formula; space group; case; experimental value; theory; volume [Å3/atom]
intermetallic Pd6AuCd; P-6m2, no. 187; -; -; DFT (r2SCAN); 15.7
scandium platinum germanide (ScPt5Ge); P4/mmm, no. 123; -; -; DFT (r2SCAN); 16.1
La2CoFeO6; R-3; -; -; r²SCAN+rVV10; 11.4
uranium hafnium tantalum carbide (UHfTa2C4); P63/mmc, no. 194; -; -; DFT (PBE); 12.3
cesium copper bromide (CsCu2Br3); Cmcm, no. 63; -; volume = 29.52 Å³/atom (diffraction); DFT (r2SCAN); 29.4
Pd2OF2; C2/c; -; -; DFT (r2SCAN); 13.4
YAc3Te6; P21/m; -; -; r²SCAN+rVV10; 35.7
strontium manganese oxide (SrMnO2); P63mc, no. 186; -; -; DFT (r2SCAN); 15.5
U3N4S; R-3m, no. 166; -; -; hybrid DFT (HSE06); 15.1
intermetallic NiPt2Ga4; P4/mmm, no. 123; -; -; DFT (r2SCAN); 14.9
potassium copper manganese fluoride (K2CuMnF8); P4/m, no. 83; -; -; DFT (r2SCAN); 14.2
gray Se; -; -; volume = 27.10 Å³/atom (diffraction); DFT (PBE); 29.9
beryllium boride (Be3B8); P-43m, no. 215; spin-unpolarized; -; DFT (PBE); 6.9
intermetallic Ti2Ni3Sn2; P-4m2, no. 115; -; -; DFT (PBE); 15.8
intermetallic LaRh3In2; P6/mmm, no. 191; -; -; DFT (r2SCAN); 20.0
Ba2IrH5; Pmn21; -; -; DFT (r2SCAN); 16.5
TaCrGe; P4/nmm; -; -; DFT (r2SCAN); 15.3
yttrium indium zirconium oxide (YInZrO5); Cc, no. 9; -; -; DFT (r2SCAN); 13.3
YOsGa2; P63/mmc; -; -; DFT (r2SCAN); 19.0
LaBiAl2O6; Pmc21; -; -; DFT (r2SCAN); 11.0
silver tin telluride (Ag2SnTe3); Imm2, no. 44; -; -; hybrid DFT (HSE06); 33.8
KBiCl2F6; C2/m; no spin; -; DFT (r2SCAN); 19.5
Tl5Se2I; I4/mcm, no. 140; -; -; HSE06+D3; 30.6
strontium calcium manganese oxide (SrCaMn2O6); Pmn21, no. 31; -; -; DFT (PBEsol); 10.4
strontium molybdenum oxide (SrMoO3); Pm-3m, no. 221; -; -; DFT (PBEsol); 12.3
HfCoSi; Pnma; -; -; DFT (r2SCAN); 14.3
iron germanide (Fe6Ge5); C2/m, no. 12; -; -; DFT (r2SCAN); 13.2
titanium indium nitride (Ti3InN); Pm-3m, no. 221; -; -; DFT (r2SCAN); 14.8
LiCuGa2Te4; I-42m; -; -; r²SCAN+rVV10; 27.8
LiRhTiO4; Imma; -; -; DFT (r2SCAN); 10.6
V2Ac2O3Te2; I4/mmm, no. 139; -; -; DFT (r2SCAN); 20.5
BiOF; P63mc, no. 186; -; BiOF (P4/nmm): volume = 14.66 Å³/atom (diffraction); DFT (r2SCAN); 14.1